Simulation summary

Q: What does hybrid DFT (HSE06) give for ZrAg<sub>3</sub>KSe<sub>2</sub>S<sub>2</sub> in Cmm2, No. 35 (+1% isotropic strain within the (001) plane)?
A: The lattice parameter along the a axis is 8.777 Å, the lattice parameter b is 9.488 Å, the c lattice constant is 6.326 Å, the calculated density is 4.261 g/cm^3, the average nearest-neighbor distance is 2.583 Å and the shortest Se–X distance (X in the first shell) is 2.540 Å.

Task: estimate the r2SCAN+D3(BJ) result for scandium selenide (ScSe<sub>3</sub>) in Cmcm, No. 63 (-1.2% uniaxial strain parallel to [010]).
Answer: lattice parameter along the a axis 3.788 Å, lattice parameter b 23.11 Å, c lattice constant 3.788 Å, calculated density 5.646 g/cm^3, average nearest-neighbor distance 2.738 Å and shortest Sc–X distance (X in the first shell) 2.798 Å

Task: estimate the DFT (PBEsol) result for barium cerium cobalt oxide (BaCeCo<sub>2</sub>O<sub>6</sub>) in P4/mmm, No. 123 (under 2 GPa).
Answer: lattice parameter along the a axis 3.768 Å, c lattice constant 7.572 Å, calculated density 7.588 g/cm^3, average nearest-neighbor distance 2.033 Å, shortest O–X distance (X in the first shell) 1.890 Å and distance from O to its farthest first-shell neighbor 1.900 Å

Q: What does DFT (PBEsol) give for the Cr-Zn compound CrZn in P4/nmm, No. 129 (↑↑↓↓)?
A: The lattice parameter along the a axis is 2.924 Å, the c lattice constant is 5.843 Å, the calculated density is 7.803 g/cm^3 and the average nearest-neighbor distance is 2.437 Å.

Q: What does DFT (PBEsol) give for ordered AmAs<sub>0.25</sub>P<sub>0.75</sub> in Pm-3m, No. 221?
A: The lattice parameter along the a axis is 5.679 Å, the calculated density is 10.34 g/cm^3 and the average nearest-neighbor distance is 2.840 Å.

Q: What does DFT (PBEsol) give for Ti2Cu3 in I4/mmm (-1% biaxial strain in the (001) plane)?
A: The lattice parameter along the a axis is 3.060 Å, the c lattice constant is 14.20 Å, the calculated density is 7.154 g/cm^3, the average nearest-neighbor distance is 2.563 Å, the shortest Cu–X distance (X in the first shell) is 2.499 Å and the distance from Cu to its farthest first-shell neighbor is 3.060 Å.
When unstrained Ti2Cu3 (I4/mmm) is measured, a = 3.13, c = 13.95 Å.

Q: What does r2SCAN+D3(BJ) give for CH<sub>3</sub>SiNO in Pnma, No. 62 (under 4 GPa)?
A: The lattice parameter along the a axis is 7.464 Å, the lattice parameter b is 5.698 Å, the c lattice constant is 6.499 Å, the calculated density is 1.758 g/cm^3, the average nearest-neighbor distance is 1.342 Å and the shortest N–X distance (X in the first shell) is 1.189 Å.
When CH3SiNO (Pnma) is measured, a = 7.96, b = 6.52, c = 7.1 Å (single crystal, 138 K, single-crystal X-ray diffraction, on the paper's own axes).

Task: estimate the DFT (PBEsol) result for the Co-Pt compound CoPt<sub>4</sub> in R-3m, No. 166 (moments aligned in the same direction).
Answer: lattice parameter along the a axis 2.722 Å, c lattice constant 33.37 Å, calculated density 19.53 g/cm^3 and average nearest-neighbor distance 2.636 Å

Q: What does DFT (r2SCAN) give for thallium manganese tin telluride (Tl<sub>2</sub>MnSnTe<sub>4</sub>) in I-42m, No. 121 (+1% isotropic strain within the (001) plane)?
A: The lattice parameter along the a axis is 8.732 Å, the c lattice constant is 7.094 Å, the calculated density is 6.711 g/cm^3, the average nearest-neighbor distance is 2.973 Å, the shortest Mn–X distance (X in the first shell) is 2.782 Å and the distance from Mn to its farthest first-shell neighbor is 2.782 Å.
In the lab, unstrained Tl2MnSnTe4 (I-42m) shows a = 8.45 Å.

Q: What does DFT (PBEsol) give for CaMgCoGa2 in P4/mmm?
A: The lattice parameter along the a axis is 4.552 Å, the c lattice constant is 4.697 Å, the calculated density is 4.483 g/cm^3 and the average nearest-neighbor distance is 2.479 Å.

Q: What does hybrid DFT (HSE06) give for Al4As3Sb in R3m (+2% uniaxial strain along [0001])?
A: The lattice parameter along the a axis is 4.083 Å, the c lattice constant is 41.06 Å, the calculated density is 3.820 g/cm^3, the average nearest-neighbor distance is 2.502 Å, the shortest As–X distance (X in the first shell) is 2.484 Å and the distance from As to its farthest first-shell neighbor is 2.496 Å.

Task: estimate the r2SCAN+rVV10 result for Sn<sub>4</sub>Se<sub>3</sub>SC<sub>4</sub>N<sub>4</sub>F<sub>4</sub> in Pm, No. 6 (+1.5% isotropic strain within the (001) plane).
Answer: lattice parameter along the a axis 7.796 Å, lattice parameter b 4.366 Å, c lattice constant 11.93 Å, calculated density 3.779 g/cm^3, average nearest-neighbor distance 1.704 Å and shortest F–X distance (X in the first shell) 2.195 Å

Task: estimate the r2SCAN+D3(BJ) result for C<sub>6</sub>H<sub>8</sub>N<sub>2</sub>O<sub>3</sub> in C2/c, No. 15 (under 1.5 GPa).
Answer: lattice parameter along the a axis 18.20 Å, lattice parameter b 3.460 Å, c lattice constant 19.82 Å, calculated density 1.687 g/cm^3, average nearest-neighbor distance 1.097 Å and shortest N–X distance (X in the first shell) 1.024 Å
When C6H8N2O3 (C2/c) is measured, a = 18.747, b = 3.813, c = 20.481 Å (single crystal, 298 K, single-crystal X-ray diffraction, on the paper's own axes).

Q: What does DFT (r2SCAN) give for yttrium scandium oxide (YScO<sub>3</sub>) in Pnma, No. 62?
A: The lattice parameter along the a axis is 5.724 Å, the lattice parameter b is 7.926 Å, the c lattice constant is 5.429 Å, the calculated density is 4.904 g/cm^3, the average nearest-neighbor distance is 2.121 Å and the shortest Sc–X distance (X in the first shell) is 2.084 Å.
When YScO3 (Pnma) is measured, the density is 4.931 g/cm³ (perovskite, from unit-cell volume).

Q: What does DFT (r2SCAN) give for Co2Ag3Al2 in C2/m (-1.6% biaxial strain in the (001) plane)?
A: The lattice parameter along the a axis is 8.825 Å, the lattice parameter b is 2.803 Å, the c lattice constant is 8.033 Å, the calculated density is 8.288 g/cm^3, the average nearest-neighbor distance is 2.516 Å and the shortest Ag–X distance (X in the first shell) is 2.640 Å.

Q: What does DFT (r2SCAN) give for Y2CoWO6 in #148 (NSP calculation)?
A: The lattice parameter along the a axis is 5.635 Å, the calculated density is 7.702 g/cm^3 and the average nearest-neighbor distance is 2.036 Å.

Task: estimate the DFT (r2SCAN) result for Pb3SnSe3Te in Amm2 (-1% biaxial strain in the (001) plane).
Answer: lattice parameter along the a axis 4.360 Å, lattice parameter b 12.34 Å, c lattice constant 8.873 Å, calculated density 7.685 g/cm^3, average nearest-neighbor distance 3.048 Å and shortest Sn–X distance (X in the first shell) 3.007 Å

Q: What does DFT (r2SCAN) give for the Mg-Pt-Zn-In compound Mg<sub>2</sub>Pt<sub>2</sub>ZnIn in P-4m2, No. 115 (under 8 GPa)?
A: The lattice parameter along the a axis is 4.264 Å, the c lattice constant is 6.062 Å, the calculated density is 9.323 g/cm^3, the average nearest-neighbor distance is 2.602 Å, the shortest Zn–X distance (X in the first shell) is 2.573 Å and the distance from Zn to its farthest first-shell neighbor is 2.573 Å.

Task: estimate the DFT (PBEsol) result for Si<sub>24</sub>H<sub>56</sub>BiI<sub>9</sub>N<sub>4</sub> in P-1, No. 2 (remark: doubtful).
Answer: lattice parameter along the a axis 10.14 Å and lattice parameter b 10.99 Å

Q: What does DFT (r2SCAN) give for the Ir-Cu-Al compound Ir<sub>2</sub>CuAl<sub>4</sub> in R-3m, No. 166 (+1.5% isotropic strain within the (0001) plane)?
A: The lattice parameter along the a axis is 4.275 Å, the c lattice constant is 19.77 Å, the calculated density is 8.850 g/cm^3, the average nearest-neighbor distance is 2.508 Å, the shortest Ir–X distance (X in the first shell) is 2.493 Å and the distance from Ir to its farthest first-shell neighbor is 2.901 Å.

Task: estimate the DFT (r2SCAN) result for lanthanum indium oxide (La<sub>4</sub>In<sub>2</sub>O) in I4/mmm, No. 139.
Answer: lattice parameter along the a axis 4.928 Å, c lattice constant 17.46 Å, calculated density 6.276 g/cm^3 and average nearest-neighbor distance 2.866 Å

Task: estimate the hybrid DFT (HSE06) result for AgKC<sub>2</sub>N<sub>2</sub> in R-3m, No. 166 (remark: doubtful: two programs disagree under PBEsol).
Answer: lattice parameter along the a axis 4.350 Å

Task: estimate the DFT (r2SCAN) result for Hf2Nb2WC5 in R3m (-0.8% biaxial strain in the (0001) plane).
Answer: lattice parameter along the a axis 3.169 Å, c lattice constant 39.24 Å, calculated density 11.49 g/cm^3, average nearest-neighbor distance 2.236 Å, shortest C–X distance (X in the first shell) 2.195 Å and distance from C to its farthest first-shell neighbor 2.293 Å

Task: estimate the DFT (r2SCAN) result for the Ta-Nb compound TaNb<sub>11</sub> in Immm, No. 71.
Answer: lattice parameter along the a axis 4.661 Å, lattice parameter b 9.385 Å, c lattice constant 9.870 Å, calculated density 9.253 g/cm^3, average nearest-neighbor distance 2.848 Å and shortest Nb–X distance (X in the first shell) 2.843 Å